DFT results

[r2SCAN meta-GGA] rhombohedral In2AlGaO6 (indium aluminum gallium oxide) (R3): computed band-gap energy = 2.95 eV
[PBEsol+D3] As2S2Te (I41md) (remark: doubtful: it relaxed to a cell whose proportions differ from the given one's by over 8%): computed band-gap energy = 1.03 eV
[DFT (PBE)] spinel S4Sc2Zn: computed band-gap energy = 0.44 eV [lab value: band gap 2.07 eV (powder, diffuse reflectance)]
[HSE06@PBE] tetragonal NaS2 (sodium sulfide) (I-42d): computed band-gap energy = 3.04 eV
[HSE06@PBE] orthorhombic Nb2O5 (niobium oxide) (Cmcm): computed band-gap energy = 4.61 eV [lab value: Nb2O5 (orthorhombic, Pbam): band gap 3.5 eV]
[DFT (PBEsol)] orthorhombic MnCoPtNi intermetallic (Pmm2), (110) face, 6.4 Å thick film: computed band-gap energy = 0.00 eV
[DFT (PBE)] orthorhombic W4Al4BiSb3 (tungsten aluminum bismuth antimonide) (Imm2): computed band-gap energy = 0.00 eV
[HSE06 hybrid DFT] monoclinic YGaAl2N4 (yttrium gallium aluminum nitride) (C2/m), (010) face, 6.1 Å thick film: computed band-gap energy = 2.09 eV
[r²SCAN+rVV10] alpha-BrHfN, sheet, 2 monolayers: computed band-gap energy = 2.52 eV
[AM05] monoclinic Y2AlSnGe2 (yttrium aluminum tin germanide) (C2/m), (100) face, 15.6 Å thick film: computed band-gap energy = 0.00 eV
[HSE06@PBE] monoclinic MoS2Se2W (Cm): computed band-gap energy = 1.24 eV [lab value: MoS2Se2W (alloy, P63/mmc): optical gap 1.74 eV (nanostructure, UV-Vis absorbance)]
[DFT (PBEsol)] chalcopyrite ZnSnP2 (I-42d), (110) surface, 7.9 Å film: computed band-gap energy = 0.63 eV [lab value: bulk ZnSnP2 (chalcopyrite, I-42d): band gap 1.6 eV (direct, approximate value)]
[RPBE] CuPt-ordered Ga2PAs (R3m), (11-20) surface, 4.0 Å film: computed band-gap energy = 1.96 eV [lab value: bulk Ga2PAs (alloy, F-43m): band gap 2.0 eV (300 K)]
[DFT (PBE)] PtTe (P63/mmc), (10-10) surface, 11.0 Å film: computed band-gap energy = 0.00 eV [lab value: bulk PtTe (R-3m): band gap 0 eV (a metal, no gap)]
[PW91] HfO2 (Pca21), (100) surface, 7.9 Å film: computed band-gap energy = 4.07 eV [lab value: bulk HfO2 (P21/c): band gap 5.9 eV]
[PW91] Fe, (111) film, thickness ≈ 8 Å, Ni substituted for the outermost Fe: computed band-gap energy = 0.00 eV